First-principles data

When monoclinic CoGe (C2/m) (-1.6% biaxial strain in the (001) plane) is calculated with PET-OMat-S (machine-learned potential), the elastic strain energy is 6.072 meV per atom and the average in-plane normal stress (+ tensile, − compressive) is -4.691 GPa. When PdAu$_{4}$Cu$_{3}$Sn$_{4}$ (C2/m) (at 3 GPa) is calculated with PET-OMat-S (machine-learned potential), the cell volume per atom is 18 Å3/atom. When ordered Mg$_{0.25}$Zn$_{0.75}$S (Pm) (Pm order with 42% unlike pairs) is calculated with DFT-PBEsol, the theoretical density is 3.611 g/cm^3 and the mean distance to the closest neighbouring atom is 2.332 Å. When MnPS$_{3}$ (C2/m) (-3% biaxial strain in the (001) plane) is calculated with rev-vdW-DF2, the cell length a is 5.814 Å, the unit-cell parameter b is 10.08 Å, the unit cell dimension c is 6.753 Å, the theoretical density is 3.184 g/cm^3, the mean distance to the closest neighbouring atom is 2.131 Å and the smallest first-neighbour distance of sulfur is 2.030 Å. Experimentally, MnPS3 (C2/m) has a = 6.077, b = 10.524, c = 6.796 Å (on the paper's own axes). When alpha-CsCl (Pm$\bar{3}$m) (+1.5% biaxial strain in the (111) plane) is calculated with DFT-r2SCAN, the elastic strain energy is 1.229 meV per atom and the average in-plane normal stress (+ tensile, − compressive) is 0.476 GPa. When tetragonal LaOCl (P4/nmm) is calculated with DFT-PBE, the m$_{e}$* is 0.89 m₀. We ran DFT (LDA) on A15 Ta$_{3}$Au (Pm$\bar{3}$n) (-0.75% biaxial strain in the (001) plane) and found that its cell volume per atom is 17 Å3/atom. In the lab, unstrained Ta3Au (Pm-3n) shows a volume of 17.78 Å³/atom (diffraction). We ran DFT-PBE on B2 MgSc (Pm-3m) (+1.6% uniaxial strain along [110], other dimensions held) and found that its density of states N(E) averaged over approximately E$_{F}$ ± 0.2 eV is 1.248 states/eV per atom, its Fermi velocity averaged over the Fermi surface is 3.174 10⁵ m/s, its elastic strain energy is 1.783 meV per atom and its σ$_{uniaxial}$ (tensile > 0) is 1.628 GPa. We ran DFT-PBE on FeTe (P63/mmc) (remark: not the ground state) and found that its formation energy from the elements is 0.2 eV/atom. When MgSnPbBr$_{6}$ (P312) (at 4 GPa) is calculated with HSE06@PBE, the theoretical direct gap E$_{g}$,dir is 2.517 eV. When a nanosheet of Bi$_{2}$Sb$_{2}$SeTe$_{5}$ (+3% uniaxial strain along a shortest lattice vector, other dimensions held) is calculated with HSE06+D3(BJ) (remark: doubtful: the k-points may have missed a band edge, or a crossing of bands), the ionisation energy is 5.6 eV. When Zr$_{2}$Si (I4/mcm) (+3% biaxial strain in the (001) plane) is calculated with DFT-PBEsol, the cell volume per atom is 20 Å3/atom. Measurements on unstrained Zr2Si (I4/mcm) find a volume of 19.29 Å³/atom (diffraction). When Ta2O5 (Cmmm) (+2% biaxial strain in the (100) plane) is calculated with DFT-PBE (remark: without LO-TO splitting), the highest optical phonon frequency at Γ is 803 1/cm. When Li$_{2}$Mn$_{3}$VO$_{8}$ (C2/m) is calculated with PET-OMat-S (machine-learned potential), the bulk elastic modulus is 111 GPa. We ran DFT-PBE on MoCr$_{3}$O$_{8}$ (Cmmm) (at 1.5 GPa) and found that its density of states N(E) averaged over approximately E$_{F}$ ± 0.4 eV is 0.346 states/eV per atom, its near-E$_{F}$ spin polarization is 82.35 % and its largest local spin magnetic moment μ$_{spin}$ is 2.083 Bohr magnetons. We ran PBE0 on Ta3VO10 (Pm) (-1% biaxial strain in the (001) plane) and found that its theoretical direct gap E$_{g}$,dir is 3.732 eV. When In$_{2}$AlAs$_{2}$Sb (P3m1) (-2.4% biaxial strain in the (0001) plane) is calculated with DFT-PBE, the lowest ω$_{opt}$(Γ) (< 0 if imaginary) is 25.43 1/cm. When Al$_{6}$N$_{3}$PAs$_{2}$ (Cm) (-3% uniaxial strain along [001]) is calculated with revPBE+D3(BJ), the elastic strain energy is 4.610 meV per atom and the σ$_{uniaxial}$ (tensile > 0) is -3.367 GPa. When RhCuAl4 (I422) (+1% uniaxial strain along [001]) is calculated with DFT-PBE (remark: doubtful: the k-mesh, or the interpolation on it, may be too coarse), the density of states N(E) averaged over approximately E$_{F}$ ± 0.2 eV is 0.381 states/eV per atom. We ran DFT-PBEsol on In2O3 (R-3) (+5.4% shear strain between [0001] and [11-20]) and found that its theoretical band gap is 1.2 eV. As measured, unstrained In2O3 (bixbyite, Ia-3) has a band gap of 2.9 eV (direct). When In$_{3}$Cu$_{5}$O$_{4}$ (Cm) (-3% biaxial strain in the (010) plane) is calculated with DFT (LDA) (remark: doubtful: the average over energy may be far from the value at the Fermi level itself, and can even change the other way), the density of states N(E) averaged over approximately E$_{F}$ ± 0.4 eV is 0.188 states/eV per atom. When rhodochrosite (MnCO3) (R-3c) (under biaxial strain of -1% in the (10-10) plane) is calculated with DFT-PBE, the cell volume per atom is 10 Å3/atom. Experiment gives unstrained MnCO3 (R-3c) a volume of 10.28 Å³/atom (diffraction). When SrS (Fm$\bar{3}$m) (on the lattice of SrSe) is calculated with DFT-PBEsol, the bulk elastic modulus is 32 GPa. Measurements on unstrained SrS (Fm-3m) find a bulk modulus of 58 GPa (powder). We ran DFT-r2SCAN on ScAuSi (P-6m2) (-1% biaxial strain in the (0001) plane) and found that its elastic strain energy is 3.691 meV per atom and its average in-plane normal stress (+ tensile, − compressive) is -3.321 GPa.